Computed values

Ba2InTaO6 (space group Fm-3m)
functional: r2SCANh
calculated widest band gap in the vicinity of the Fermi level: 5.673 eV
calculated highest occupied to lowest unoccupied eigenvalue gap: 5.673 eV

In2Al5P2As5 (space group Cm), neutral P vacancy (next to 4 Al), 42-atom cell
functional: HSE06
remark: doubtful: the run may have ended in a false, metastable or unconverged electronic or spin state
calculated widest band gap in the vicinity of the Fermi level: 0.811 eV
calculated highest occupied to lowest unoccupied eigenvalue gap: 0.000 eV
total spin magnetic moment of the cell: 0.500 μ_B
maximum spin magnetic moment on a single atom: 0.059 μ_B

rhombohedral TeO3 (space group R-3c, #167)
functional: r2SCAN
remark: doubtful: two programs disagree under PBEsol
calculated widest band gap in the vicinity of the Fermi level: 1.940 eV
calculated highest occupied to lowest unoccupied eigenvalue gap: 1.940 eV
experimental value: band gap 3.25 eV (VF3-type rhombohedral (phase I, beta-TeO3), powder)

rhombohedral NaGeCl3 (space group R3c, #161), neutral Ge vacancy, calculated in a cell of 30 atoms
functional: r2SCAN50
remark: doubtful
calculated widest band gap in the vicinity of the Fermi level: 5.099 eV